Benchmark for LiIrIn2 (Fm-3m)

Volume: expt.: 16.88 Å³/atom (diffraction) | calculated: BLYP 18.49 Å³/atom; LDA 16.18 Å³/atom; PBEsol+SOC 16.77 Å³/atom; LDA+SOC 16.35 Å³/atom; PET-OMAD-S (machine-learned potential) 16.74 Å³/atom; r²SCAN+rVV10 16.8 Å³/atom; TPSS 17.12 Å³/atom; rev-vdW-DF2 17.42 Å³/atom; r2SCAN 17 Å³/atom; rSCAN 17.04 Å³/atom; PBE 17.46 Å³/atom; vdW-DF 18.39 Å³/atom; BEEF-vdW 17.71 Å³/atom; PBEsol 16.73 Å³/atom
Lattice constant a: expt.: 6.464 Å (diffraction) | calculated: PBE 6.527 Å; PBEsol 6.446 Å; r2SCAN 6.48 Å